crystal  symmetry  system  functional  calculated smallest direct gap [eV]  experiment
MgSiN2  R-3m  -  rev-vdW-DF2  5.130  MgSiN2 (Pna21): smallest direct gap = 6.35 eV (film, optical transmittance)
InAl₂P₂As  P3m1, No. 156  -  WC  1.039  -
antifluorite dilithium sulfide  -  pressure: 5 GPa  HSE06@PBE  5.985  -
boron nitride  Fmm2, No. 42  +3% biaxial strain in (010), no Poisson relaxation  GFN1-xTB (tight binding)  3.634  BN (hexagonal (h-BN), P63/mmc): smallest direct gap = 6.4 eV (film, 300 K, photocurrent spectroscopy)
rocksalt calcium monoselenide  Fm-3m, No. 225  pressure: 3 GPa  optB88-vdW  2.906  CaSe (Fm-3m) at ambient pressure: smallest direct gap = 4.9 eV
MgCdSe2  R-3m  -  PBE0@PBE  2.300  -
NaCl-type barium monosulfide  -  ε_biax = +1% in the (001) plane  GW (G0W0@PBE)  3.717  unstrained BaS (NaCl structure, Fm-3m): smallest direct gap = 3.94 eV (2 K, at X)
tetragonal zirconium(IV) oxide  -  -  mBJ  5.098  ZrO2 (tetragonal, P42/nmc): smallest direct gap = 5.87 eV (film, nanostructure, 5 nm layers in Al2O3 nanolaminate, Al2O3 absorption subtracted, optical transmission and reflection)
cubic diamond (carbon)  -  ε_biax = -1.6% in the (001) plane  WC  5.490  unstrained C (diamond, Fd-3m): smallest direct gap = 7.2 eV (298 K)
InGaN₂  P-4m2, No. 115  uniaxial [001] strain of +2.4%  GW (G0W0@PBE)  0.828  In0.5Ga0.5N (alloy, wurtzite, P63mc): band gap = 1.75 eV (film, 295 K, optical absorption)
B₂NP  P3m1, No. 156  -  PBE0  2.685  -
half-Heusler titanium nickel stannide  -  -  GW (G0W0@PBE)  1.673  -
CaCd2As2  P-3m1  on the lattice of CaCd2Sb2  DFT-HSE06  0.404  -
aluminium antimonide  F-43m, No. 216  pressure: 4 GPa  GW (G0W0@PBE)  2.855  AlSb (F-43m) at ambient pressure: smallest direct gap = 2.22 eV (300 K, optical)
yttrium thiophosphate  I-4, No. 82  cell parameters taken from InPS₄  HSE06@PBE  3.601  -
Ge₅Si  P3m1, No. 156  -  PBE0  1.730  -
zincblende beryllium monosulfide  -  -  GW (G0W0@LDA)  7.342  -
cubic barium dichloride  -  -  DFT-HSE06  7.005  -
B1 magnesium monosulfide  -  +2% biaxial strain in (001), no Poisson relaxation  RPBE  3.256  -
Ga₂AlN₃  Imm2, No. 44  -  r2SCAN+D4  2.955  Ga2AlN3 (alloy, P63mc): band gap = 4.09 eV (film, photoluminescence peak)
SiGe  P-6m2, No. 187  -  rSCAN  0.791  -
CaCN2  R-3m  at 8 GPa  HSE06@PBE  5.627  -
InAl₂As₂Sb  I-4m2, No. 119  cell parameters taken from GaAl₂As₂Sb  PBE0@PBE  2.294  -
CdZnTe₂  P3m1, No. 156  -  B3PW91  1.849  -
NaCl-type calcium monosulfide  -  ε_biax = +0.75% in the (001) plane  DFT-PBE  3.427  unstrained CaS (Fm-3m): smallest direct gap = 5.3 eV
wurtzite zinc monoxide  P6₃mc, No. 186  -2.4% biaxial strain in (0001), no Poisson relaxation  HSE06@PBE  2.670  unstrained ZnO (P63mc): band gap = 3.24 eV (powder, diffuse reflectance)
matlockite-type SrFCl  -  -  DFT-PBEsol  5.729  -
zinc-blende ZnS  F-43m  -  optB88-vdW  1.967  band gap = 3.68 eV (zinc blende, direct, bulk)
zincblende cadmium monosulfide  F-43m, No. 216  ε_biax = -3.6% in the (001) plane  HSE06@PBE  1.965  unstrained CdS (sphalerite, F-43m): band gap = 2.42 eV (298 K)
3R-CuRhO₂  -  -  optB86b-vdW  1.036  -
YScGa₂N₄  P4mm, No. 99  -  DFT-r2SCAN  0.926  -
InScN₂  R3m, No. 160  -  SCAN  1.690  -